[HSE06] K1 Li1 O1 [Cmce]: calculated band gap = 4.1 eV
[HSE06] Al1 Na1 Se2 [I-42d]: calculated band gap = 3.7 eV
[HSE06] Br3 N1 Sn3 [P-6]: calculated band gap = 2.9 eV
[DD-r2SCANH with spin-orbit coupling] Ca2AgTa3O10 [I-4m2]: calculated band gap = 3.5 eV
[r2SCAN+rVV10] NaIO3 (sodium iodate) [Pnma]: calculated band gap = 4.1 eV
[HSE06+D3] Li1 P1 S2 [C2/c]: calculated band gap = 2.7 eV
[vdW-DF-cx] 2H-molybdenum disulphide: calculated band gap = 0.8 eV
[r2SCAN] Bi1 Ga1 O8 P2 [C2]: calculated band gap = 4.8 eV
[HSE06] Ba3 Nb2 O9 Sr1 [P6_3/m]: calculated band gap = 5.2 eV
[GW (G0W0@r2SCAN)] triclinic zinc molybdate: calculated band gap = 5.9 eV; vs lab value: optical gap 3.96 eV (roughly, as the cut-off of a 2 mm thickness, at an unstated temperature, by optical transmission, on a single crystal)
[HSE06] BiNbO4 [C2/c]: calculated band gap = 3.7 eV; vs lab value: BiNbO4 (phase not stated): band gap 3.5 eV
[r2SCAN] NaCaBi [P63/mmc]: calculated band gap = 0.0 eV